DFT results

NaSn₄(PO₄)₃ in R3c by r2SCAN => bulk modulus 18 GPa
CsVPS₅ in P-1 by r2SCAN+rVV10 => electron DOS effective mass 5.6 m_0, CB effective density of states at 300 K 3.3e+20 cm^-3, energy of the next same-spin conduction band above the lowest conduction band 0.24 eV, ΔE from CBM to opposite-spin CBM 0.76 eV, effective hole mass 3.1 m_0, density-of-states mass md* for holes 3.1 m_0
CuPtGaO4 in Imma by r2SCAN => mh* (∥ c) 3.9 m_0, hole effective mass along the a axis 5.8 m_0, hole mass along the b-axis 6.4 m_0
Sc₃InAl₂ in P4/mmm by r2SCAN => mean Bader charge on scandium atoms 1.25 e, mean Bader charge on indium atoms -1.14 e, mean Bader charge on aluminum atoms -1.31 e
TlGdW₂O₈ in C2/c by r2SCAN => abs(m_spin) on Gd (SOC) 6.85 μB
La₆ZnIn₅ in Cmmm by r2SCAN => number of electrons in occupied 5s states per In atom 1.2, centroid of the occupied In 5s PDOS (EF = 0) -5.30 eV, number of electrons in occupied 5p states per In atom 2.0, centroid of the occupied In 5p PDOS (EF = 0) -1.38 eV
CuAl₅Se₈ in P-42m by r2SCAN => energy above the convex hull 8 meV per atom, cohesive energy per atom 3.93 eV/atom, calculated density 4.13 g/cm3
Y3AlGe3 in Cmcm by r2SCAN => wavelength of the dip in reflectivity 490 nm, reflectance at the dip minimum 45 %
hexagonal Tb₂O₃ by r2SCAN => bulk modulus 155 GPa [experiment: Tb2O3 (C-type cubic bixbyite, Ia-3): bulk modulus 148 GPa (powder, 300 K, high-pressure XRD)]
RbTlAg2Cl4 in I222 by r2SCAN+rVV10 => effective electron mass in the b direction 1.0 m_0, electron mass parallel to the a-axis 1.1 m_0, electron m* (∥ c) 1.1 m_0
Ho₅O₄(TeO₃)₂Cl₃ in C2/m by r2SCAN => energy separation between the two highest valence bands 0.01 eV
ordered Hf₀.₅Ti₀.₅Fe₂ in P-3m1 by r2SCAN => magnitude of e²qQ/h at the Ti site 3.28 MHz, position of the highest-frequency peak in the titanium NQR spectrum 0.703 MHz
Na2MnNpSe4 in P2/m by r2SCAN => barycentre of the filled part of the Se 4p band referenced to the valence band edge Ev -2.35 eV
InSnSe2 in R-3m by r2SCAN+rVV10 => width of the hyperbolic frequency range 0.00 eV, ⟨ε2^inter⟩ (800–2500 nm) 9.5
Hf₂ZrRh₄Si₄ in Immm by r2SCAN => bulk modulus 204 GPa
FeCo₆ in I4/mmm by r2SCAN => intensity reflection coefficient at 450 nm 53 %, intensity reflection coefficient at 550 nm 49 %, intensity reflection coefficient at 633 nm 46 %, intensity reflection coefficient at 650 nm 48 %
Ba₂Zn₃In₅ in Ibam by r2SCAN => single-crystal elastic constant C44 32.1 GPa, single-crystal elastic constant C55 33.9 GPa, single-crystal elastic constant C66 29.2 GPa
CsScPuBr₆ in C2 by r2SCAN+rVV10 => heat of formation -1.93 eV/atom
Ca2ZrRh4As3 in P-4m2 by r2SCAN => shortest Rh–As bond length 2.43 Å, shortest Zr–Rh bond length 2.62 Å, shortest Ca–As bond length 3.09 Å
MgSc₆Te₈ in Fm-3m by r2SCAN+rVV10 => total DOS at the Fermi energy calculated with SOC 0.41 per eV per atom
NbMoCo in Fddd by r2SCAN => free-carrier plasma energy without interband screening 2.74 eV, minimum Drude plasma frequency over polarization directions 2.15 eV, lowest bulk plasmon energy 10.08 eV, total solar absorptance of an opaque surface 35 %, visible transmittance T_vis at a film thickness of 10 nm 12 %, width of the hyperbolic frequency range 0.00 eV
SrAu₃Bi₃ in P6₃/m by r2SCAN+rVV10 => magnitude of e²qQ/h at the Bi site 441 MHz, position of the highest-frequency peak in the bismuth NQR spectrum 71.5 MHz
Nb₂VSb in P4₂/mmc by r2SCAN => volume 17.5 Å³ per atom
TiNb₆Rh₂ in C2/m by r2SCAN => L* 85, CIELAB red-green coordinate a* 0.00, b* 7, C*ab 7
SrLaPd2In4 in Amm2 by r2SCAN => real part ε1 of the complex permittivity for 633 nm light 1.4, ε″(633 nm) 20
Cd3UO6 in R-3 by r2SCAN => mh (∥ ab) 3.9 m_0, mh* (∥ c) 8.4 m_0
KLiTiTe3 in P21/m by r2SCAN+rVV10 => magnitude of e²qQ/h at the Li site 0.029 MHz, position of the highest-frequency peak in the lithium NQR spectrum 0.014 MHz, titanium electric field gradient (Vzz) -1.46 ×10²¹ V/m², ηQ(Ti) 0.28, magnitude of e²qQ/h at the Ti site 8.72 MHz, position of the highest-frequency peak in the titanium NQR spectrum 1.85 MHz
orthorhombic Tl₂Ba₂CuO₆ in Cmce by r2SCAN+U => number of electrons in occupied 3d states per Cu atom 9.2, barycentre of the filled part of the Cu 3d band referenced to the valence band edge Ev -3.96 eV, number of electrons in occupied 2p states per O atom 5.0, barycentre of the filled part of the O 2p band referenced to the valence band edge Ev -3.15 eV
RaGdCuO₂(BO₃) in P4bm by r2SCAN+U => heat of formation -2.75 eV/atom
Y₃IrGa₃Sn₂ in P-62m by r2SCAN => unscreened plasma frequency 3.06 eV, root mean square (RMS) electron velocity on the Fermi surface 5.91 ×10⁵ m/s, product of electrical resistivity ρ and carrier mean free path λ 31.6 ×10⁻¹⁶ Ω m², minimum plasma frequency 2.94 eV, max. plasma freq. 3.30 eV, figure of merit ρλ along the optimal transport axis 24.3 ×10⁻¹⁶ Ω m²
Rh₃Te₄ in Fd-3m by r2SCAN => shortest Rh–Te bond length 2.54 Å
BaRu₄B₄ in P4₂/n by r2SCAN => intensity reflection coefficient at 450 nm 51 %, intensity reflection coefficient at 550 nm 50 %, intensity reflection coefficient at 633 nm 52 %, intensity reflection coefficient at 650 nm 52 %